We ran MACE-MPA-0 (machine-learned potential) on Co10B4CTe in I422 (-3% biaxial strain in the (001) plane) and found that its volume is 9.0 Å³ per atom.
When In3As2Sb in P1, no. 1 (+2.25% biaxial strain in the (010) plane) is calculated with LDA, the volume is 30.5 Å³ per atom.
When a two-dimensional crystal of In2TeSe (+2% biaxial strain in its plane) is calculated with SCAN, the hole mass (harmonic mean over directions) is 0.646 m_e.
When CoNi2RhAl4 in Pmmm, no. 47 is calculated with SevenNet-l3i5 (machine-learned potential), the lowest optical phonon at the zone centre (negative if imaginary) is 97.25 cm⁻¹.
When MnFeNi6 in P4/mmm, no. 123 (+2.4% biaxial strain in the (110) plane) is calculated with PW91, the net magnetic moment is 1.24 μB per atom.
When CoNiGeSi in Pmm2, no. 25 (-3% biaxial strain in the (100) plane) is calculated with optB86b-vdW (remark: doubtful: it relaxed to a cell whose proportions differ from the given one's by over 8%), the volume is 11.9 Å³ per atom.
When GeScInSe4 in I-4m2 (-3% uniaxial strain along [001]) is calculated with AM05, the density of states within about 0.2 eV of the Fermi level is 0.192 states/eV per atom.
We ran EAM (force field) on Co6PtPd in P4/mmm and found that its shear modulus (Hill average) is 57.38 GPa, its Young's modulus (Hill average) is 156.1 GPa, its elastic constant C11 is 224.9 GPa, its elastic constant C12 is 167.1 GPa, its elastic constant C13 is 166.5 GPa and its elastic constant C33 is 225.9 GPa.
When zinc silicon nitride (ZnSiN2) in P-6m2, no. 187 is calculated with rev-vdW-DF2, the volume is 12.1 Å³ per atom.
When SnGe5N8 in R-3m, no. 166 is calculated with rev-vdW-DF2, the calculated smallest direct gap is 0.899 eV.
When ScGaAl2O6 in Pm is calculated with SevenNet-0 (machine-learned potential), the formation energy is -2.82 eV per atom.
When Ga4PN3 in P-43m, no. 215 (-2% biaxial strain in the (111) plane) is calculated with PET-OMAD-S (machine-learned potential), the volume is 13.0 Å³ per atom.
We ran PBE+D3(BJ) on tin(IV) oxide (SnO2) in P63mc, no. 186 and found that its bulk modulus is 69 GPa. As measured, SnO2 (P42/mnm) has a bulk modulus of 203 GPa (polycrystal, 293 K, adiabatic).
When trigonal tellurium (+3.6% uniaxial strain along [0001], other dimensions held) is calculated with r2SCAN+rVV10 (remark: without LO-TO splitting), the highest zone-center phonon frequency is 133 cm⁻¹. Measurements on unstrained Te (P3221) find a highest zone-centre phonon of 142 cm⁻¹ (Raman).
When Pb2ZrSnO6 in P4/mmm, no. 123 is calculated with MACE-MPA-0 (machine-learned potential), the volume is 14.4 Å³ per atom.
When Sb2AlP3 in P-3m1, no. 164 is calculated with PET-OMat-S (machine-learned potential), the formation energy is 0.01 eV per atom.
We ran PBEsol on KNaI2 in R-3m, no. 166 (-1.5% biaxial strain in the (0001) plane) and found that its energy relative to the unstrained cell is 1.295 meV/atom and its mean in-plane stress, positive in tension is -0.320 GPa.
When cotunnite-type strontium dihydride in Pnma, no. 62 (-2.4% biaxial strain in the (001) plane) is calculated with PBE, the lattice constant a is 6.212 Å, the lattice constant b is 3.767 Å, the lattice constant c is 7.412 Å, the density is 3.433 g/cm³, the mean distance to the nearest neighbour is 2.470 Å and the shortest distance from H to its first shell of neighbours is 2.408 Å. When SrH2 (Pnma) is measured, a = 6.382, b = 3.874, c = 7.322 Å (powder X-ray diffraction, on the paper's own axes). When unstrained SrH2 (distorted PbCl2 type, Pnma) is measured, the density is 3.27 g/cm³.
When MgZn4S5 in R3m, no. 160 (-1.5% biaxial strain in the (0001) plane) is calculated with PBE, the static dielectric constant is 8.6.
We ran SCAN on Hf4S5TeSe2 in Cm, no. 8 (remark: doubtful: the gap is so narrow that the bands may be inverted) and found that its hole mass (harmonic mean over directions) is 0.415 m_e.
When pyrochlore lutetium dititanate is calculated with PBEsol, the formation energy is -3.37 eV per atom.
When paraelectric lithium metaniobate in R-3c, no. 167 is calculated with PBE (remark: doubtful: it includes the strain energy of another functional's geometry), the energy relative to the C2/m structure is -6.89 meV/atom.
When Se in P3121 (+1.2% biaxial strain in the (0001) plane) is calculated with PBE+D3(BJ), the lattice constant a is 4.091 Å, the lattice constant c is 5.100 Å, the density is 5.323 g/cm³, the mean distance to the nearest neighbour is 2.439 Å, the shortest distance from Se to its first shell of neighbours is 2.439 Å and the longest distance from Se to its first shell of neighbours is 2.439 Å. Experimentally, unstrained Se (P3121) has a = 4.366, c = 4.954 Å (powder, X-ray diffraction reference card). Experimentally, unstrained Se (γ, hexagonal, P3121) has a density of 4808 kg/m³.
We ran PBEsol on Ba2La2MnO6 in I4/mmm, no. 139 (remark: doubtful) and found that its spin polarisation near the Fermi level is -34.22 %.
When Hf4Ni3As6P2 in P-4m2, no. 115 is calculated with PBE, the formation energy is -0.70 eV per atom.
We ran PBEsol on HfCuAl in F-43m, no. 216 and found that its volume is 17.3 Å³ per atom.
When HfTi7Si8 in Cm, no. 8 is calculated with LDA, the formation energy is -0.85 eV per atom.
When SrAl2B2O7 in R32, no. 155 is calculated with r²SCAN, the formation energy is -3.11 eV per atom.
When Pb2HfTiO6 in Pmm2, no. 25 is calculated with PBE, the density is 8.785 g/cm³, the mean distance to the nearest neighbour is 2.054 Å, the lattice constant a is 4.054 Å, the lattice constant b is 8.012 Å, the lattice constant c is 4.288 Å and the mean distance from the Hf site to its 5 nearest neighbours is 2.058 Å.
We ran HSE06 on magnesium metaniobate (MgNb2O6) in P42/mnm, no. 136 and found that its calculated smallest direct gap is 3.564 eV. Experimentally, MgNb2O6 (Pbcn) has an optical gap of 4.2 eV (single crystal, 15 K, optical absorption edge).
When InAlAsSb in Pmm2, no. 25 (+2.4% biaxial strain in the (001) plane, other dimensions held) is calculated with LDA (VWN), the calculated band gap is 0.00 eV.
When a sheet of Ga3TeSeS is calculated with PBE0@PBE, the ionization potential is 6.45 eV.